Computed values

PBEsol+D3(BJ) gives Zn2CdSe3 in Cmc2_1, #36 (on the lattice of Zn2CdS3) a computed energy gap of 1.40 eV.

r²SCAN gives CoZn in P-6m2 (+2.25% biaxial strain in the (0001) plane) a computed energy gap of 0.00 eV.

LDA gives ordered In0.25Al0.75P0.5As0.5 in Pm, #6 a computed energy gap of 0.99 eV.

PBE gives rhombohedral NiF3 in R-3c, #167 a computed energy gap of 0.00 eV.

LDA gives PtNi3Zn4 in R3, #146 a computed energy gap of 0.00 eV.

HSE06 predicts that PbCdTe2 in P3m1, #156 (at 0.5 GPa) has a computed energy gap of 0.95 eV.

In experiments on MgZn2O3 (alloy, P63mc), the band gap is 3.99 eV (film, optical transmission). vdW-DF2 predicts that MgZn2O3 in Imm2 (+1.2% uniaxial strain along [001]) has a computed energy gap of 1.57 eV.

HSE06 predicts that H2HgSiO4 in Pm has a computed energy gap of 2.39 eV.

Measurements on MnTe (P63/mmc) find a band gap of 1.3 eV (approximate). PBEsol gives α-MnTe in P6_3/mmc, #194 (no spin) a computed energy gap of 0.00 eV.

r²SCAN predicts that thortveitite-type Mg2As2O7 (+3% biaxial strain in the (010) plane) has a computed energy gap of 4.01 eV.

LDA predicts that Sc2PCl in Fmmm, #69 (at 6 GPa) has a computed energy gap of 0.00 eV.

PBE predicts that AuSb3 in P4/mmm (on the lattice of AuBi3) has a computed energy gap of 0.00 eV.

LDA gives PtZn2 in Fm-3m, #225 a computed energy gap of 0.00 eV.

PBE+rVV10L gives ordered In0.5Al0.5As in F-43m, #216 a computed energy gap of 0.64 eV.

PBE gives a nanosheet of ordered InTa0.5Nb0.5P2I2 (on the lattice of In2TaNbP4Br4) a computed energy gap of 0.27 eV.

PBE gives TaWN2 in Pmm2, #25 (+1.5% biaxial strain in the (001) plane, other dimensions held) a computed energy gap of 0.00 eV.

HSE06@PBE predicts that Zn2SeS in P3m1 (P3m1 order with 25% unlike pairs) has a computed energy gap of 2.56 eV.

As measured, unstrained Li2WO4 (R-3) has an optical gap of 3.5 eV (indirect-transition Tauc fit, Kubelka-Munk Tauc plot). HSE06@PBE gives Li2WO4 in Fd-3m (+2.4% biaxial strain in the (001) plane, other dimensions held) a computed energy gap of 6.51 eV.

LDA predicts that ordered PtPdGe0.5Si1.5 in Pm, #6 (at 10 GPa) has a computed energy gap of 0.00 eV.

rVV10 predicts that Pb2Si4CGe5 in P3m1, #156 has a computed energy gap of 0.00 eV.

As measured, Bi (phase not stated) has a band gap of 0.8 eV (monolayer, planar honeycomb bonded to SiC(0001), topologically nontrivial gap). PBE predicts that Bi in Pmma, #51 (started as P2/m) has a computed energy gap of 0.00 eV.

In experiments on NiSi (Pnma), the band gap is 0 eV (metallic, no gap). PW91 predicts that NiSi in P6_3/mmc, #194 has a computed energy gap of 0.00 eV.

vdW-DF2 predicts that ordered MoS1.25Se0.75 in Cm, #8 has a computed energy gap of 0.63 eV.

As measured, unstrained NbN (phase not stated) has a band gap of 0 eV (a metal, no gap). WC gives WC-type NbN in P-6m2, #187 (+1% uniaxial strain along [0001], other dimensions held) a computed energy gap of 0.00 eV.